Calculated properties

Within SCAN, ZrSe2 (P-3m1) is found to have a computed smallest direct gap of 1.216 eV. In experiments on it, the smallest direct gap is 1.61 eV.
LaScO3 (P3m1) (on the lattice of LaYO3) was studied in GGA-PBEsol, where its static dielectric constant equals 29.5. In experiments on unstrained LaScO3 (Pnma), the static permittivity is 30 (298 K).
trigonal Se was studied in LDA, where its volume equals 22.8 Å³ per atom. As measured, it has a volume of 27.26 Å³/atom (diffraction).
Si5C3Ge2 (I-4m2) (+1.6% biaxial strain in the (001) plane) was studied in SevenNet-l3i5 (machine-learned potential) (remark: doubtful: it relaxed to a cell whose proportions differ from the given one's by over 8%), where its energy relative to the unstrained cell equals 2.591 meV/atom and its mean in-plane stress, positive in tension equals 1.832 GPa.
double perovskite Cs2NaYCl6 (0.5 GPa) was studied in GLLB-SC, where its mean electron effective mass equals 1.32 electron masses.
Within GGA-PBEsol, cubic nickel palladium rhodium sulfide (NiPdRh4S8) (F-43m) (biaxially strained by +1.2% in the (001) plane) is found to have a density of states within about 0.4 eV of the Fermi level of 0.621 states/eV per atom.
zinc-blende BP (F-43m) was studied in GGA-PBE, where its density equals 2.953 g/cm³, its mean distance to the nearest neighbour equals 1.969 Å, its lattice constant a equals 4.547 Å and its mean distance from the B site to its 4 nearest neighbours equals 1.969 Å. In the lab, it shows a density of 2.9 g/cm³ and a = 4.538 Å (zinc blende, single crystal, 100 K, single-crystal XRD).
trigonal In9Ga3Se6TeS5 (P31m) (biaxially strained by -1% in the (0001) plane) was studied in PET-OMAD-S+D3(BJ) (machine-learned potential), where its volume equals 25.4 Å³ per atom.
rhombohedral MoSeTe (R3m) was studied in LDA, where its mean electron effective mass equals 0.52 electron masses.
rhombohedral lithium silver chloride (LiAgCl2) (R-3m) was studied in PBE+D3, where its elastic constant C11 equals 35.64 GPa, its elastic constant C12 equals 11.25 GPa, its elastic constant C13 equals 14.80 GPa, its elastic constant C33 equals 130.4 GPa and its elastic constant C44 equals -4.27 GPa.
Within LDA, a sheet of BiAsSe2Te (+1% biaxial strain in its plane) (remark: doubtful) is found to have an electron affinity of 5.42 eV.
tetragonal GeSe2 (I-42d) was studied in r²SCAN (remark: doubtful), where its mean electron effective mass equals 0.83 electron masses.
rhombohedral yttrium indium oxide (YInO3) (R3c) was studied in GGA-PBEsol, where its lowest optical phonon at the zone centre (negative if imaginary) equals 136.7 cm⁻¹.
Within PBE+D3, wurtzite HgTe (P6_3mc) is found to have a shear modulus (Hill average) of 10.70 GPa, a Young's modulus (Hill average) of 29.41 GPa, an elastic constant C11 of 53.67 GPa, an elastic constant C12 of 35.52 GPa, an elastic constant C13 of 26.72 GPa and an elastic constant C33 of 66.26 GPa. In the lab, HgTe (F-43m) shows a shear modulus of 14.7 GPa and a Young's modulus of 39.4 GPa (290 K, Hill average from single-crystal stiffnesses).
Within GGA-PBE, rhombohedral iridium cobalt silicide (IrCo3Si4) (R3) is found to have a bulk modulus of 225 GPa.
Within GGA-PBE, monoclinic magnesium copper oxide (Mg3CuO4) (C2/m) is found to have a mean distance from the Cu site to its 6 nearest neighbours of 2.170 Å.
Within r²SCAN, monoclinic indium gallium nitride (InGa5N6) (Cm) (ε = +3% along [001], all other strain components zero) is found to have a mean distance to the nearest neighbour of 1.977 Å, a shortest distance from N to its first shell of neighbours of 1.925 Å and a longest distance from N to its first shell of neighbours of 2.176 Å.
monoclinic WZrSi2O8 (Pm) was studied in GGA-PBE, where its volume equals 10.1 Å³ per atom.
Within GGA-PBE, tetragonal GeTiO3 (P4mm) is found to have a volume of 13.2 Å³ per atom.
Within PET-MAD-S 1.6 (machine-learned potential), MoW3 (Fm-3m) (+2% biaxial strain in the (001) plane) is found to have a volume of 16.3 Å³ per atom.
monoclinic iridium platinum nickel silicide (Ir2PtNiSi4) (Pm) was studied in SevenNet-0 (machine-learned potential), where its shear modulus (Hill average) equals 41.54 GPa, its Young's modulus (Hill average) equals 114.8 GPa, its Poisson's ratio (Hill average) equals 0.382, its longitudinal speed of sound in a polycrystal equals 4.418 km/s, its transverse speed of sound in a polycrystal equals 1.934 km/s and its elastic Debye temperature equals 269.6 K.
Within GFN1-xTB (tight binding), rock-salt AgCl (Fm-3m) (biaxially strained by +0.8% in the (111) plane) is found to have a volume of 21.7 Å³ per atom. As measured, unstrained AgCl (Fm-3m) has a volume of 21.33 Å³/atom (diffraction).
Zn5SSe4 (R3m) (-0.5% biaxial strain in the (0001) plane) was studied in GGA-PBEsol, where its volume equals 21.5 Å³ per atom.
trigonal indium gallium antimonide (InGaSb2) (P3m1) (biaxially strained by -1% in the (0001) plane) was studied in GGA-PBE, where its energy relative to the unstrained cell equals 1.900 meV/atom and its mean in-plane stress, positive in tension equals -0.926 GPa.
rhombohedral lithium tantalum niobium oxide (Li2TaNbO6) (R3) (biaxially strained by -1.2% in the (0001) plane) was studied in GGA-PBE, where its computed smallest direct gap equals 4.120 eV.
Cd4Hg4S7Se (Pm) was studied in SevenNet-0 (machine-learned potential), where its bulk modulus equals 49 GPa.
Within PET-MAD-S 1.6 (machine-learned potential), a sheet of tantalum niobium sulfide (Ta3NbS8) (both in-plane lattice constants changed by +2%) (remark: without LO-TO splitting) is found to have a highest zone-center phonon frequency of 363 cm⁻¹.
Within optB88-vdW, tetragonal strontium titanium tin oxide (Sr2TiSnO6) (I4/m) (biaxially strained by -1.2% in the (001) plane) is found to have a computed band gap of 2.73 eV.
orthorhombic hafnium molybdenum vanadium oxide (Hf2MoVO8) (Cmm2) was studied in GGA-PBEsol, where its density equals 7.667 g/cm³, its mean distance to the nearest neighbour equals 1.990 Å, its lattice constant a equals 6.651 Å, its lattice constant b equals 6.695 Å, its lattice constant c equals 6.147 Å and its mean distance from the Mo site to its 6 nearest neighbours equals 1.986 Å.
Within PET-OMat-S (machine-learned potential), Co2GeS2Se (P21) (+2.4% biaxial strain in the (010) plane, other dimensions held) is found to have an energy relative to the unstrained cell of 16.21 meV/atom and a mean in-plane stress, positive in tension of 6.964 GPa.
trigonal GeSi3C3Sn (P3m1) (+0.5% uniaxial deformation along [1-100]) was studied in GGA-PBEsol, where its density of states within about 0.2 eV of the Fermi level equals 0.167 states/eV per atom.
Within vdW-DF-cx, rhombohedral magnesium beryllium selenide (MgBeSe2) (R-3m) (remark: doubtful: the cell isn't fully relaxed) is found to have a hole mass (harmonic mean over directions) of 0.427 m_e, a shear modulus (Hill average) of 75.30 GPa, a Young's modulus (Hill average) of 186.9 GPa, an elastic constant C11 of 232.8 GPa and an elastic constant C12 of 64.65 GPa.